L-SbOF (Pnma) | r²SCAN+rVV10 | volume per atom: 16.1 Å³ per atom; vs measured: volume 16.62 Å³/atom (diffraction)
rhombohedral Ti15RuS32 (R-3m) | r²SCANh | volume per atom: 19.4 Å³ per atom
tetragonal Sc5Te4 (I4/m), non-spin-polarized | DFT (r2SCAN) | volume per atom: 27.3 Å³ per atom
HoTiGe (P4/nmm), no spin | DFT (r2SCAN) | volume per atom: 20.6 Å³ per atom; vs measured: HoTiGe (P4/nmm): volume 20.30 Å³/atom (diffraction)
tetragonal LaIr2Ge2 (P4/nmm) | r²SCAN+rVV10 | volume per atom: 18.5 Å³ per atom
Rb2CuF5 (P4/mmm) | DFT (r2SCAN) | volume per atom: 18.3 Å³ per atom
trigonal CaBi2O6 (P-31m) | DFT (r2SCAN) | volume per atom: 14.7 Å³ per atom
monoclinic La4WSi5O18 (Pm) | DFT (r2SCAN) | volume per atom: 14.4 Å³ per atom
chalcopyrite silver gallium ditelluride | r²SCANh | volume per atom: 30.6 Å³ per atom; vs measured: volume 29.51 Å³/atom (diffraction)
Ti4N (Cmmm) | DFT (r2SCAN) | volume per atom: 14.6 Å³ per atom
Ta2NiAs (P21/m) | DFT (r2SCAN) | volume per atom: 15.1 Å³ per atom
Ge2N3H (Cmc21) | r²SCAN+rVV10 | volume per atom: 11.4 Å³ per atom